- Na3PSe4 (Pmn21), on the lattice of Ag3PSe4: hybrid DFT (HSE06) calculated E_gap 2.5 eV
- HfRuAl2 (F-43m): GW (G₀W₀@r2SCAN) (remark: doubtful: the gap is so narrow that the bands may be crossed or inverted) calculated E_g^dir 0.093 eV
- La3ScSe4O4 (C2): MACE-MPA-0 (machine-learned potential) average volume per atom 20 Å3/atom
- Cd2Al (Cmmm): HISS average volume per atom 20 Å3/atom
- Mg4SSe3 (I-42m): hybrid DFT (HSE06) calculated E_g^dir 3.761 eV
- TiTaWAl (F-43m): DFT-LDA (remark: doubtful: the average over energy may be far from the value at the Fermi level itself, and can even change the other way) density of states within about 0.2 eV of the Fermi energy 0.349 states/eV per atom
- SiO2 (C2): HISS average volume per atom 16 Å3/atom [measured: SiO2 (P3221): volume 12.57 Å³/atom (diffraction)]
- RhRu3 (P63/mmc): r2SCAN+SOC (remark: doubtful) density of states within about 0.2 eV of the Fermi energy 0.923 states/eV per atom
- Zr2Mo3Al (R-3m), on the lattice of Zr2V3Al: hybrid DFT (HSE06) density of states within about 0.2 eV of the Fermi energy 0.614 states/eV per atom
- ZrAl2Si (I4/mmm): RPA@r2SCAN (remark: doubtful: it includes the strain energy of another functional's geometry) formation enthalpy -0.5 eV per atom
- Lu2Pd2Si (Immm): PET-OMAD-S (machine-learned potential) lowest Γ-point phonon frequency excluding acoustic modes (imaginary reported as negative) 79.96 1/cm
- ScAg5 (P-62m): hybrid DFT (HSE06) density of states within about 0.2 eV of the Fermi energy 0.440 states/eV per atom